Computed values

| crystal | symmetry | case | method | remark | heat of formation [eV/atom] | expt. |
|---|---|---|---|---|---|---|
| SrMg3SiN4 | I41/a | - | revTPSS | - | -1.06 | - |
| CaBi2 | Cmcm | - | rev-vdW-DF2 | - | -0.59 | - |
| delafossite copper aluminum dioxide | R-3m | - | HSEsol | - | -2.27 | - |
| boron subphosphide | R-3m | - | optB86b-vdW | - | -0.30 | formation enthalpy -0.19204 eV/atom (298 K, from white phosphorus; uncertainty up to 25 kcal/mol; assumed Debye temperature used, vapour equilibrium) |
| delafossite CuGaO2 | R-3m | - | GGA-PBE | - | -1.30 | - |
| rhombohedral germanium(II) telluride | - | - | LAK | - | 0.03 | formation enthalpy -49.6 kJ/mol (at 298 K) |
| sodium chlorate | P213 | - | RPBE | - | -0.53 | formation enthalpy -365.8 kJ/mol, or -0.7583 eV/atom (cubic) |
| Mg3Al2Si3O12 garnet | - | - | r2SCAN+rVV10 | - | -3.17 | formation enthalpy -6282.1 kJ/mol (pyrope, 298 K) |
| pyrochlore silver metaantimonate | - | - | BEEF-vdW | - | -0.98 | - |
| CdP4 | P21/c | - | rev-vdW-DF2 | - | -0.08 | - |
| K2EuSiSe5 | P21/c | - | GGA-PBE | - | -1.10 | - |
| full-Heusler Ru2HfSn | - | on the r2SCAN structure | RPA | from white Sn | -0.73 | - |
| cubic silicon hexaboride | - | - | GGA-PBEsol | - | 0.47 | SiB6 (phase not stated): formation enthalpy -122 kJ/mol |
| FeB-type lanthanum monosilicide | - | - | RPBE | - | -0.72 | formation enthalpy -130 kJ/mol (298 K) |
| YNiSi3 | Cmmm | - | RPBE | - | -0.66 | - |
| NaCl-type baria | - | - | optB86b-vdW | - | -2.75 | formation enthalpy -133.4 kcal/mol (heat of oxidation per mole of metal) |
| hexaindium heptasulfide | P21/m | - | r²SCAN | - | -0.71 | - |
| C15 YIr2 | Fd-3m | on the r2SCAN structure | RPA | - | -0.80 | formation enthalpy -178.2 kJ/mol (powder, direct synthesis calorimetry at 1473 K) |
| Ni2TiIn | Fm-3m | - | GGA-PBEsol | - | -0.38 | formation enthalpy -114 kJ/mol (298 K, direct reaction calorimetry) |
| tetragonal silver indium disulfide | - | - | GGA-PBEsol | - | -0.43 | - |
| Cs4Ge(P2Se6)2 | Pca21 | - | B3LYP | it relaxed far from the starting structure | -0.66 | - |
| orthorhombic molybdenum hemicarbide | - | - | PET-MAD (a learned potential that was trained on r2SCAN), at its own relaxed structure and not DFT's | - | -0.12 | formation enthalpy -52.3 kJ/mol (orthorhombic, 298 K) |
| chalcopyrite silver gallium ditelluride | - | - | revPBE+D3 | - | -0.15 | formation enthalpy -140.2 kJ/mol |
| rock-salt argentous fluoride | Fm-3m | - | GGA-PBE | - | -0.93 | formation enthalpy -205 kJ/mol (at 298 K, from a thermochemical table) |